PET-OMat-S (machine-learned potential) run on BaFeCoAs2 (space group I-4m2, no. 119), under biaxial strain of -2% in the (001) plane finished: volume = 19.7 Å³ per atom
MACE-MPA-0 (machine-learned potential) run on zirconium(IV) carbide (space group P63mc, no. 186), input structure: variant 1 in space group P63mc finished: volume = 16.0 Å³ per atom [measured: ZrC (Fm-3m): volume 12.98 Å³/atom (298 K, diffraction)]
LDA run on Mg2SSe (space group R3m, no. 160) finished: volume = 24.1 Å³ per atom
PBE run on Sr2MgB2O6 (space group C2/m, no. 12), under biaxial strain of +1.5% in the (010) plane finished: volume = 12.0 Å³ per atom [measured: unstrained Sr2MgB2O6 (C2/m): volume 11.35 Å³/atom (113 K, diffraction)]
SevenNet-l3i5 (machine-learned potential) run on Y4PSe3 (space group Pm-3m, no. 221) finished: volume = 23.8 Å³ per atom
PBE+D3(BJ) run on hafnium(IV) telluride (space group P-3m1, no. 164) finished: volume = 28.6 Å³ per atom
rVV10 run on TaMoS2Te2 (space group P3m1) finished: volume = 23.1 Å³ per atom
PBE run on La2Co2Pt4P3 (space group I41/amd, no. 141) finished: volume = 17.5 Å³ per atom
MACE-MPA-0 (machine-learned potential) run on Ba3Bi2O6 (space group I4/mmm, no. 139) finished: volume = 20.0 Å³ per atom
LDA run on SnGe3S4 (space group C2/m, no. 12), under biaxial strain of -1% in the (001) plane finished: volume = 19.6 Å³ per atom
AM05 run on Sb2V2P3Cl3 (space group Pmm2), at 1.5 GPa finished: volume = 21.2 Å³ per atom
MACE-MPA-0 (machine-learned potential) run on Ga2PSb (space group P-4m2, no. 115) finished: volume = 25.0 Å³ per atom
PET-OMat-S+D3(BJ) (machine-learned potential) run on SnZnO2 (space group Pm, no. 6), under 8 GPa finished: volume = 13.3 Å³ per atom
PBEsol run on Li2MgGa (space group P63/mmc) finished: volume = 18.7 Å³ per atom
PET-OMAD-S (machine-learned potential) run on D022 MoAl3 finished: volume = 14.9 Å³ per atom [measured: MoAl3 (Cm): volume 15.11 Å³/atom (diffraction)]
PBEsol run on titanium orthosilicate (space group C2, no. 5) finished: volume = 20.6 Å³ per atom
PBE run on Pb7S4Se3 (space group R-3m, no. 166), +2.25% uniaxial deformation along [0001] finished: volume = 28.5 Å³ per atom
PBEsol run on Ba2LaCu2TlO7 (space group Pmm2, no. 25), +0.5% uniaxial deformation along [001] finished: volume = 14.6 Å³ per atom
SevenNet-l3i5+D3(BJ) (machine-learned potential) run on Sr2ScTaO6 (space group C2/c, no. 15) finished: volume = 13.2 Å³ per atom
MACE-MPA-0 (machine-learned potential) run on InAlN2 (space group P3m1, no. 156) finished: volume = 13.2 Å³ per atom
PBEsol run on NiZnSn2 (space group P-3m1) finished: volume = 18.7 Å³ per atom
r2SCAN+rVV10 run on SnPtSe4 (space group P-3m1) finished: volume = 23.8 Å³ per atom
EAM (force field) run on Ti2CoAl (space group P4/mmm, no. 123) (remark: doubtful: it relaxed to a cell whose proportions differ from the given one's by over 8%) finished: volume = 15.7 Å³ per atom
PBEsol run on cubic Laves phase MgZn2 finished: volume = 15.9 Å³ per atom [measured: MgZn2 (P63/mmc): volume 16.23 Å³/atom (diffraction)]
PET-OMat-S (machine-learned potential) run on zinc-blende manganese mononitride finished: volume = 10.0 Å³ per atom
Stillinger-Weber (force field) run on Cd4S3Te (space group Cm, no. 8) finished: volume = 26.9 Å³ per atom
PBE+D3(BJ) run on Cd2Hg2Cl3I5 (space group Pmm2) finished: volume = 35.3 Å³ per atom
PBE run on HfSn3O8 (space group C2/m) finished: volume = 12.6 Å³ per atom
PBEsol run on Y3Al2InN6 (space group P31m, no. 157) finished: volume = 14.8 Å³ per atom
WC run on KNi2PBr (space group I4mm, no. 107), under 1 GPa finished: volume = 18.7 Å³ per atom
PBE run on Co4HfZrSi4 (space group C2/m), -0.8% biaxial strain in the (001) plane finished: volume = 13.4 Å³ per atom
BKS (force field) run on silicon(IV) oxide (space group C2221, no. 20), +1% uniaxial deformation along [001] finished: volume = 15.0 Å³ per atom [measured: unstrained SiO2 (C2221): volume 15.08 Å³/atom (diffraction)]